Simulation summary

Formula & Space group & System & Method & Remark & Result & experimental value \\
\hline
Ca$_{3}$P$_{2}$ & P$\bar{3}$m1 & +2% uniaxial strain along [11-20] & DFT-LDA & - & m$_{h}$* (harmonic average over directions) 0.358 m0; strain energy E$_{s}$ 1.444 meV per atom; σ (uniaxial, tension positive) 1.002 GPa & - \\
Ta$_{3}$VP$_{4}$ & Pmm2 & - & GGA-PBE & - & theoretical energy gap 0.0 eV & - \\
GaAlAsSb & P3m1 & - & SCAN & - & theoretical minimum vertical band gap 0.675 eV & - \\
2H-AgInO2 & P63/mmc & -1% biaxial strain in the (0001) plane & HSE06@PBE & - & theoretical minimum vertical band gap 2.319 eV & unstrained AgInO2 (3-layer polytype, R-3m): smallest direct gap 3.0 eV (powder, diffuse reflectance) \\
ordered Sc$_{0.5}$Al$_{0.5}$N & P4/mmm & +0.8% biaxial strain in the (100) plane & GW (G₀W₀@PBEsol) & - & theoretical minimum vertical band gap 1.742 eV & - \\
α-PbO & P4/nmm & - & DFT-LDA & - & lowest optical-branch frequency at the BZ center (negative for an imaginary mode) 88.43 1/cm & - \\
Sb$_{2}$Te$_{3}$ & Immm & at 2 GPa & PBE+D3(BJ) & - & calculated density 7.040 g/cm^3; average nearest-neighbor distance 3.044 Å; shortest Sb nearest-neighbor distance 3.006 Å & Sb2Te3 (R-3m) at ambient pressure: density 6.5 g/cm³ (300 K) \\
HfSiC$_{2}$ & P3m1 & - & DFT-LDA & - & theoretical energy gap 1.0 eV & - \\
TiZrN$_{2}$I$_{2}$ & Pmm2 & -0.8% uniaxial strain along [100] & PET-OMAD-S+D3(BJ) (machine-learned potential) & - & volume per atom 21 Å3/atom & - \\
NiPd3Ge4 & Pm & +2.4% biaxial strain in the (001) plane, other dimensions held & GGA-PBEsol & - & average nearest-neighbor distance 2.464 Å; minimum first-shell distance around Pd 2.445 Å; maximum first-shell Pd–neighbour separation r$_{max}$ 2.998 Å & - \\
GeSe & - & free-standing 2D crystal & DFT-LDA & - & theoretical minimum vertical band gap 0.870 eV & - \\
Na3As-type Rb$_{3}$As & P6$_{3}$/mmc & - & PBEsol+D3 & doubtful & electronic DOS in a window of about ±0.2 eV centered on the Fermi energy 0.074 states/eV per atom & - \\
B$_{3}$N$_{2}$P & Imm2 & - & HSE06@PBE & - & theoretical minimum vertical band gap 1.661 eV & - \\
PbSiGe$_{2}$ & P$\bar{4}$m2 & - & PET-OMat-S (machine-learned potential) & without LO-TO splitting & highest-frequency Γ mode without LO–TO splitting 332 1/cm & - \\
Ca$_{3}$AsPO$_{8}$ & R3m & +1% uniaxial strain along [11-20] & GGA-PBE & - & electron band mass 0.51 m0 & - \\
ReVSTe$_{3}$ & P3m1 & - & r²SCAN & - & electronic DOS in a window of about ±0.2 eV centered on the Fermi energy 0.845 states/eV per atom & - \\